Simulation summary

Mg₂SbN₃ (Cm, No. 8) | HSE06 | calculated bandgap energy: 1.84 eV
CsCuSe (Cmcm) | r2SCAN | calculated bandgap energy: 1.93 eV
TmPdSb (F-43m) | PBE (remark: 4f levels left out) | calculated bandgap energy: 0.20 eV; vs lab value: band gap 0.09 eV (single crystal, Arrhenius fit of resistivity)
lithium lanthanum tantalum oxide LiLaTa₂O₇ (I4̄m2, No. 119) | HSE06 | calculated bandgap energy: 3.85 eV
KB₂PO₆ (P1, No. 1) | r2SCAN | calculated bandgap energy: 7.18 eV
calcium platinum hydride Ca₂PtH₄ (I4/mmm, No. 139) | HSE06 | calculated bandgap energy: 0.33 eV
β-Pb₃P₂O₈ | HSE06 | calculated bandgap energy: 4.59 eV
rubidium cadmium phosphide RbCdP (P4/nmm, No. 129) | HSEsol | calculated bandgap energy: 1.15 eV
nickel aluminum silicide Ni₂AlSi (P4/mmm, No. 123) | r2SCAN | calculated bandgap energy: 0.00 eV
NaAlCrO5 (P21), no spin | r²SCAN+U | calculated bandgap energy: 2.56 eV
K4CdZnS4 (I222) | HSE06 | calculated bandgap energy: 3.53 eV
lithium cerium nitride Li₂CeN₂ (P3̄m1, No. 164) | HSE06 | calculated bandgap energy: 2.71 eV
Rb2PbCl6 (Fm-3m) | r²SCAN+U | calculated bandgap energy: 1.58 eV
RbSnBi (P63mc) | HSE06 | calculated bandgap energy: 0.19 eV
thallium lead sulfide Tl₂Pb₂S₃ (C2/c, No. 15) | HSE06 | calculated bandgap energy: 1.41 eV
potassium aluminum tungsten oxide KAlW₂O₈ (P3̄m1, No. 164) | PBE | calculated bandgap energy: 4.68 eV
YCo₄Ga intermetallic (P6̄m2, No. 187) | r2SCAN | calculated bandgap energy: 0.00 eV
lithium platinum hydride Li₂PtH₄ (I4/mmm, No. 139) | r²SCANh | calculated bandgap energy: 2.94 eV
rhodium vanadium oxide RhVO₄ (I4₁md, No. 109) | r²SCAN+rVV10 | calculated bandgap energy: 0.35 eV
hafnium vanadium silicide HfVSi (Pnma, No. 62) | r2SCAN | calculated bandgap energy: 0.00 eV
strontium lead copper oxide SrPbCu₂O₄ (I4mm, No. 107) | HSE06 | calculated bandgap energy: 0.77 eV
ilmenite-type SnTiO₃ | PBEsol | calculated bandgap energy: 1.14 eV; vs lab value: band gap 1.82 eV (powder, diffuse reflectance)
cesium platinum iodide Cs₄PtI₂ (Cmmm, No. 65) | PBE | calculated bandgap energy: 1.62 eV
AlSi₂P₅ (P2₁, No. 4), start: HSE06 | GW (G₀W₀@HSE06) | calculated bandgap energy: 0.37 eV
AsSBr (P2₁/c, No. 14) | HSE06 | calculated bandgap energy: 2.86 eV; vs lab value: AsSBr (phase not stated): band gap 2.5 eV (thermal gap from conductivity, conductivity versus temperature)
YbMg4Te5 (I-4) | HSE06 | calculated bandgap energy: 2.51 eV
CsPSO₆ (P2₁/m, No. 11) | r²SCAN+rVV10 | calculated bandgap energy: 5.80 eV
Bi2O2S (Pnnm) | HSE06 | calculated bandgap energy: 1.58 eV
CuCN (R3m, No. 160) | HSE06 | calculated bandgap energy: 4.58 eV
SiH₂BrF (Cmc2₁, No. 36) | HSE06 | calculated bandgap energy: 6.05 eV
RbCaSb (P4/nmm) | HSE06 | calculated bandgap energy: 2.24 eV
PbFCl-type SrBrF | PBE0 | calculated bandgap energy: 7.11 eV